First-principles data

formula & symmetry & system & method & remark & result & experimental value \\
\hline
SrMg8Cd7Te4Se12 & P1 & - & HSEsol & - & V/N 28.9 Å3/atom & - \\
Li₃CuO₃ & #136 & - & HSE06 & - & calculated minimum direct band gap 3.09 eV & - \\
(311) half-Heusler ZrPdSn surface & - & - & r2SCAN+rVV10 & may be polar & surface energy σ 2.12 J m-2 & - \\
Ti₃PdO & #63 & - & r2SCAN & - & magnetic moment per atom 0.00 Bohr magnetons per atom & - \\
Ti₂VMo₂ & #166 & - & r2SCAN & the magnetic order is undecided & magnetic moment per atom 0.13 Bohr magnetons per atom & - \\
(110) Mg₃CuAu₄ surface & #123 & - & r2SCAN & - & E_vac − E_F 4.23 eV & - \\
(110) Sc₃CdN surface & #221 & - & r2SCAN & - & surface energy σ 1.85 J m-2 & - \\
keithconnite (Pd₂₀Te₇) & - & (0001) slab & r2SCAN+rVV10 & - & E_vac − E_F 4.70 eV & - \\
hcp Ru & P63/mmc & (10-10) surface & r2SCAN & - & E_vac − E_F 4.77 eV & work function 4.6 eV (single crystal, (10-10) face, recommended from several methods) \\
GaTi₁₅O₃₂ & #115 & - & PBEsol & - & theoretical density 3.97 g/cm3; energy relative to the most stable decomposition products 34 meV/atom; electronic DOS g(E_F) 0.30 per eV per atom & - \\
orthorhombic CaZrO3 & Pnma & - & r2SCAN, at 300 K with vibrations & - & vibrationally corrected r²SCAN volume at 300 K 13.04 Å3/atom & volume 12.87 Å³/atom (diffraction) \\
(011) NaAgTe surface & #62 & - & r2SCAN+rVV10 & - & surface energy σ 0.48 J m-2 & - \\
SrAuP & #194 & - & HSE06 & - & magnetic moment per atom 0.00 Bohr magnetons per atom & - \\
Hf5O2 & C2/c & (22-1) surface & r2SCAN+rVV10 & - & surface energy σ 2.21 J m-2 & - \\
(301) Hf₂Be₂Ga surface & #127 & - & r2SCAN & - & E_vac − E_F 3.87 eV & - \\
Nb₂Ge & #62 & - & r2SCAN & - & G-modulus 101 GPa; Young modulus 256 GPa & - \\
Cu₃Pt₃S₈ & #166 & - & HSE06 & - & calculated band-gap energy 0.00 eV & - \\
sulvanite Cu3NbS4 & P-43m & neutral S vacancy, S-rich & r2SCAN & - & formation enthalpy 4.11 eV & - \\
W₇Mo₂₄Pt & #225 & - & PBEsol & - & G-modulus 128 GPa; Young modulus 336 GPa & - \\
TlSn2Se3 & Immm & - & r2SCAN+rVV10 & - & theoretical density 6.99 g/cm3; energy relative to the most stable decomposition products 49 meV/atom; cohesive energy 3.33 eV atom⁻¹; electronic DOS g(E_F) 0.39 per eV per atom & - \\
BaSn₃O₄ & #190 & Nᵢ & r2SCAN, against HSE06's band edges & - & donor ionization energy 1.97 eV; acceptor ionisation energy (E_A − E_V) 0.96 eV; energy separation between the deepest defect level and the nearest band edge 0.96 eV & - \\
WCo₇ & #187 & Niᵢ & r2SCAN & with one Co atom pushed out of its site & volume change on inserting one Ni atom 23.9 Å³ & - \\
CuGe2As3 & Cc & - & PBEsol & - & V/N 21.8 Å3/atom & - \\
V2Rh5Ge & Pbam & (041) surface & r2SCAN & - & surface energy σ 1.96 J m-2 & - \\